Simulation summary

Crystal  Symmetry  Case  Theory  Remark  Result  experimental value
PbGe₅  Imm2, No. 44  -  WC  -  cell volume per atom 26 Å³ per atom  -
HfV₂SiC₄  P3m1, No. 156  -  WC  -  mean density of states in a window of roughly ±0.2 eV centred on E_F 0.461 states/eV per atom  -
AgZnInTe2Se  P1  -  PET-OMAD-S (machine-learned potential)  -  compression modulus 46 GPa  -
RbScC₂O₆  R-3, No. 148  -  optB86b-vdW  -  cell volume per atom 13 Å³ per atom  -
ScPd₄InGa₂  P4/mmm, No. 123  -  DFT (r2SCAN)  -  mean density of states in a window of roughly ±0.2 eV centred on E_F 0.426 states/eV per atom  -
NaTl2NbSe4  I-42m  -  DFT (r2SCAN)  without LO-TO splitting  maximum zone-center phonon frequency (no LO-TO splitting) 309 cm-1  -
FePt  Fddd, No. 70  -  DFT (PBEsol)  -  mean density of states in a window of roughly ±0.4 eV centred on E_F 0.956 states/eV per atom; electron spin polarization in an energy window around E_F -41.89 %; highest spin moment of any atom 2.876 Bohr magnetons  FePt (chemically ordered): ordered moment = 2.8 μB (for Fe, neutron diffraction)
HfPdAgZn  F-43m, No. 216  -  rMS-RPBEl  -  E_f -0.4 eV/atom  -
BiGaO₃  Cm, No. 8  biaxial ε_∥ = +2%, (001) plane  revM06  -  calculated VBM–CBM gap 5.4 eV  -
CoPt2Cu3  Cmcm  -  DFT (PBEsol)  -  mean density of states in a window of roughly ±0.4 eV centred on E_F 0.889 states/eV per atom; electron spin polarization in an energy window around E_F -43.14 %; modulus of rigidity (Hill average) 69.60 GPa; Hill Young's modulus E_H 188.0 GPa; maximum phonon frequency at Γ (simulation cell) 251.2 cm-1; highest spin moment of any atom 1.512 Bohr magnetons  -
ordered CsI₂.₅Cl₀.₅  R-3m, No. 166  -  DFT (LDA)  -  cell volume per atom 41 Å³ per atom  -
NaLuO₂  P6₃/mmc, No. 194  ε_[1-100] = +1%, uniaxial  DFT (PBEsol)  -  cell volume per atom 13 Å³ per atom  -
MgGePAs  I2₁2₁2₁, No. 24  -  DFT (r2SCAN)  -  min. optical phonon freq. at Γ (imag. as negative) 94.41 cm-1; average high-frequency dielectric constant 9.144; static refractive index n(0) averaged over directions 3.024  -
ordered Sc₀.₂₅Ga₀.₅Al₀.₂₅N  R-3m, No. 166  -  DFT (PBEsol)  -  elastic tensor component C13 94.13 GPa; elastic tensor component C33 502.5 GPa; elastic tensor component C44 109.2 GPa; ν (Hill average) 0.253; aggregate compressional wave velocity V_P 8.459 km/s; v_t (polycrystal) 4.862 km/s  -
PbCr2O6  P-31m  -  DFT (PBEsol)  -  compression modulus 94 GPa  -
MgScHf  P3m1  -  DFT (PBEsol)  -  cell volume per atom 22 Å³ per atom  -
monoclinic BaCO₃  -  -  PET-OMAD-S (machine-learned potential)  -  cell volume per atom 15 Å³ per atom  BaCO3 (Pnma): volume = 15.19 Å³/atom (diffraction)
ZrTe₂S  P2₁/m, No. 11  -  SCAN+rVV10  -  E_f -1.0 eV/atom  -
Mg2YZn3  P4/mmm  -  HSE12s  -  cell volume per atom 20 Å³ per atom  -
Ba₃MgO  Pm-3m, No. 221  biaxial ε_∥ = +2%, (001) plane  hybrid DFT (HSE06)  -  mean density of states in a window of roughly ±0.2 eV centred on E_F 0.760 states/eV per atom; elastic strain energy 0.570 meV atom⁻¹; average in-plane normal stress (+ tensile, − compressive) 0.249 GPa  -
Zr₂S  P6₃/mmc, No. 194  ε_[0001] = +0.75%, uniaxial  DFT (PBEsol)  without LO-TO splitting  maximum zone-center phonon frequency (no LO-TO splitting) 326 cm-1  -
ordered Sr₀.₅Ca₀.₅Au  Fm-3m, No. 225  -  PET-MAD-S 1.6 (machine-learned potential)  -  modulus of rigidity (Hill average) 21.26 GPa; Hill Young's modulus E_H 55.39 GPa; elastic tensor component C11 77.49 GPa; elastic tensor component C12 31.46 GPa; elastic tensor component C44 20.17 GPa; ν (Hill average) 0.303  -
InGa₂BP₄  R3m, No. 160  -  HISS  -  calculated minimum direct band gap 1.312 eV  -
B19 TiAu  -  biaxial ε_∥ = +1.5%, (001) plane  MS-PBEl  -  cell volume per atom 17 Å³ per atom  unstrained TiAu (Pm-3m): volume = 17.23 Å³/atom (diffraction)